Calculations on Pb2ZnO2Br2 (C2/m) with rVV10 yield a heat of formation of -1.37 eV/atom.
With r2SCAN meta-GGA, we obtain for Ir2Ni2GeSi (P4mm) a ρ_0 × λ (∥ c) of 10.00 10⁻¹⁶ Ω m².
With rSCAN, we obtain for VWCo2Sb2 (P-4m2) a mean density of states in a window of roughly ±0.2 eV centred on E_F of 0.662 states/eV per atom, a degree of spin polarisation around E_F of 92.50 % and a highest spin magnetic moment among all atomic sites of 2.317 μB.
Calculations on V3Cr2W7 (Immm) with HSE12s yield a mean density of states in a window of roughly ±0.4 eV centred on E_F of 0.424 states/eV per atom.
As measured, unstrained Ag (Fm-3m) has a resistivity of 1.59 μΩ cm (DC) and an electron–phonon coupling constant of 0.13 (recommended thermodynamic lambda). As measured, unstrained Ag (fcc, Fm-3m) has a resistivity of 1.6 μΩ cm (293 K). With DFT (PBEsol), we obtain for 3C-Ag ((111) in-plane biaxial strain of +3%) a phonon contribution to the basal-plane electrical resistivity at 300 K of 1.950 μΩ·cm, a phonon-limited resistivity along the c axis at 300 K of 1.808 μΩ·cm, an e-ph coupling constant of 0.143 and an electron mean free path λ (300 K) of 46.49 nm.
Calculations on NaScTiPbO6 (R3) with DFT (PBEsol) yield a static k value of 21.9.
Experiment gives unstrained ZnS (F-43m) a volume of 19.84 Å³/atom (diffraction). Calculations on cubic ZnS (-1% strain applied along the [001] axis) with DFT (PBEsol) yield a mean atomic volume of 19.2 Å^3/atom.
Calculations on ScSnSbTe4 (R3m) with HSEsol yield a computed minimum direct band gap of 0.690 eV.
Calculations on Y2ZrAs3 (I4/mmm) with DFT (PBEsol) yield a C33 of 245.0 GPa, a C44 of 42.67 GPa, an isotropic Poisson ratio (VRH) of 0.236, a longitudinal sound velocity v_l (polycrystalline) of 5.392 km s⁻¹, a S-wave velocity of the polycrystalline material of 3.167 km s⁻¹ and a Debye temperature (elastic) of 372.1 K.
With HSE06 hybrid DFT, we obtain for SrSnTe2 (Cm) a mean atomic volume of 35.9 Å^3/atom.
Calculations on BaNiSi2 (R3m) with HSE06 hybrid DFT yield a heat of formation of -0.48 eV/atom.
Calculations on AgAuS (P21/m) with evGW0@r2SCAN yield a computed electronic band gap of 1.14 eV.